Simulation summary

- GaAl₃P₄ (space group Pmn2₁), Sn_Al center (site 1 of 3), 8.33% Sn doping: DFT-LDA calculated largest spacing between adjacent energy levels near the Fermi level 1.202 eV, calculated HOMO-LUMO energy gap ΔEHL 0.000 eV
- W₂S₃Se (space group P3̄m1), V_Se⁰ center, supercell size: 36 atoms: r2SCAN+D3(BJ) calculated largest spacing between adjacent energy levels near the Fermi level 0.419 eV, calculated HOMO-LUMO energy gap ΔEHL 0.419 eV
- SnSi4C5 (space group R3m), B substituting for C (site 1 of 5), 6.67% B: PBE+D3(BJ) calculated largest spacing between adjacent energy levels near the Fermi level 0.432 eV, calculated HOMO-LUMO energy gap ΔEHL 0.000 eV
- wurtzite GaN (space group P6₃mc), +2% biaxial strain in the (0001) plane: DFT-LDA calculated largest spacing between adjacent energy levels near the Fermi level 1.690 eV, calculated HOMO-LUMO energy gap ΔEHL 1.690 eV; vs expt.: unstrained GaN (wurtzite, P63mc): band gap = 3.4 eV (optical)